{"formula": "MAX-phase Ti₂GaN", "xc": "r2SCAN+rVV10", "formation enthalpy [eV/atom]": -1.4}
{"formula": "CrB-type vanadium monoboride", "xc": "r2SCAN meta-GGA", "formation enthalpy [eV/atom]": -0.9, "experiment": "formation enthalpy = -138.49 kJ/mol (298 K)"}
{"formula": "K₂VF₅", "sg": "P4/mmm, #123", "xc": "r2SCAN meta-GGA", "formation enthalpy [eV/atom]": -3.2}
{"formula": "Ca4TiSn3Si4O20", "sg": "P-1", "xc": "HSE06 hybrid DFT", "formation enthalpy [eV/atom]": -2.7}
{"formula": "Cu₆TaNbS₈", "sg": "P-4m2, #115", "xc": "r2SCAN meta-GGA", "formation enthalpy [eV/atom]": -0.7}
{"formula": "NdScTe₃", "sg": "Cmcm, #63", "xc": "r2SCAN+rVV10", "formation enthalpy [eV/atom]": -1.6}
{"formula": "CuIrO₄", "sg": "Cmmm, #65", "xc": "r2SCAN meta-GGA", "formation enthalpy [eV/atom]": -0.7}
{"formula": "MgAgAs", "sg": "Pnma, #62", "xc": "r2SCAN meta-GGA", "formation enthalpy [eV/atom]": -0.4}
{"formula": "CoBe₂", "sg": "Fd-3m, #227", "xc": "r2SCAN meta-GGA", "formation enthalpy [eV/atom]": -0.2}
{"formula": "Mn5SiB2", "sg": "I4/mcm", "xc": "r2SCAN meta-GGA", "formation enthalpy [eV/atom]": -0.3}
{"formula": "CaAs₂O₆", "sg": "P-31m, #162", "xc": "r2SCAN meta-GGA", "formation enthalpy [eV/atom]": -1.9}
{"formula": "La2Pd4GaGe3", "sg": "P-4m2", "xc": "r2SCAN meta-GGA", "formation enthalpy [eV/atom]": -0.9}
{"formula": "LaHf₂Ir₂", "sg": "I4/mmm, #139", "xc": "r2SCAN meta-GGA", "formation enthalpy [eV/atom]": -0.9}
{"formula": "pyrochlore samarium dititanate", "xc": "HSE06 hybrid DFT", "formation enthalpy [eV/atom]": -3.5}
{"formula": "VOCl", "sg": "Pmmn", "xc": "r2SCAN+U+rVV10", "formation enthalpy [eV/atom]": -2.1, "experiment": "formation enthalpy = -607 kJ/mol (298.15 K)"}
{"formula": "orthorhombic LuGaO₃", "xc": "HSE06 hybrid DFT", "formation enthalpy [eV/atom]": -2.8}
{"formula": "Zn₂Ge₂As₃P", "sg": "C2, #5", "xc": "r2SCAN meta-GGA", "formation enthalpy [eV/atom]": -0.2}
{"formula": "potassium pentaselenide", "sg": "P2₁2₁2₁, #19", "xc": "r2SCAN+rVV10", "formation enthalpy [eV/atom]": -0.7}
{"formula": "beta-NaFeO2-type magnesium tin nitride", "xc": "r2SCAN meta-GGA", "formation enthalpy [eV/atom]": -0.5}
{"formula": "Sm₅Ir₂Tl", "sg": "I4/mcm, #140", "case": "ISPIN = 1", "xc": "r2SCAN meta-GGA", "formation enthalpy [eV/atom]": -0.7}
{"formula": "ringwoodite (magnesium orthosilicate)", "xc": "HSE06 hybrid DFT", "formation enthalpy [eV/atom]": -2.9, "experiment": "formation enthalpy = -2130 kJ/mol (298.15 K)"}
{"formula": "Ti₂Ge₃Si", "sg": "Amm2, #38", "xc": "r2SCAN meta-GGA", "formation enthalpy [eV/atom]": -0.4}
{"formula": "KCuZrTe₃", "sg": "Pnma, #62", "xc": "r2SCAN meta-GGA", "formation enthalpy [eV/atom]": -1.0}
{"formula": "beta-strontium hafnium sulfide", "xc": "r2SCAN meta-GGA", "formation enthalpy [eV/atom]": -2.1}
{"formula": "Li₃Ti₂V₃O₁₀", "sg": "P-1, #2", "xc": "r2SCAN+U", "formation enthalpy [eV/atom]": -2.7}
{"formula": "Zr2Hg", "sg": "I4/mmm", "xc": "r2SCAN meta-GGA", "formation enthalpy [eV/atom]": -0.2}
{"formula": "AuSCl", "sg": "P2₁/c, #14", "xc": "rev-vdW-DF2", "formation enthalpy [eV/atom]": -0.2}
{"formula": "SrCu4Si", "sg": "P-6m2", "xc": "r2SCAN meta-GGA", "formation enthalpy [eV/atom]": -0.1}
{"formula": "CsZnP", "sg": "P6₃/mmc, #194", "xc": "r2SCAN+rVV10", "formation enthalpy [eV/atom]": -0.5}
{"formula": "high-temperature clinoenstatite (MgSiO3)", "sg": "C2/c", "xc": "r2SCAN meta-GGA", "formation enthalpy [eV/atom]": -3.1, "experiment": "MgSiO3 (enstatite, Pbca): formation enthalpy = -1545.6 kJ/mol (298 K, assessed for consistency with phase equilibria)"}
{"formula": "Ba₃Lu₂O₅Te", "sg": "P4/mmm, #123", "xc": "r2SCAN meta-GGA", "formation enthalpy [eV/atom]": -3.2}
{"formula": "L12 TaRh₃", "xc": "r2SCAN meta-GGA", "formation enthalpy [eV/atom]": -0.6}